Simulation summary

| Formula | Symmetry | Functional | Theoretical bandgap [eV] | lab value |
|---|---|---|---|---|
| PtSO4 (platinum(II) sulfate) | C2/c, monoclinic | HSE06 | 3.7 | - |
| Al17P18H3 | R3m | HSE06 | 2.7 | - |
| ThSc2CsAsTe3 | R3m, rhombohedral | r2SCAN | 0.0 | - |
| CdTa2O6 (cadmium metatantalate) | P-31m, trigonal | HSE06 | 5.0 | - |
| Be2SbI | I-42d, tetragonal | G0W0 with spin-orbit coupling | 2.6 | - |
| CoAl2O4 | Fd-3m | r2SCANh | 4.1 | CoAl2O4 (Fd-3m): band gap = 3.9 eV (powder, nanostructure, diffuse reflectance) |
| Ca4Li2SiTe3 | Pmmn, orthorhombic | r2SCAN | 1.0 | - |
| AlBe2CuS4 | Pmn21, orthorhombic | DD-RSH-CAM with spin-orbit coupling | 4.7 | - |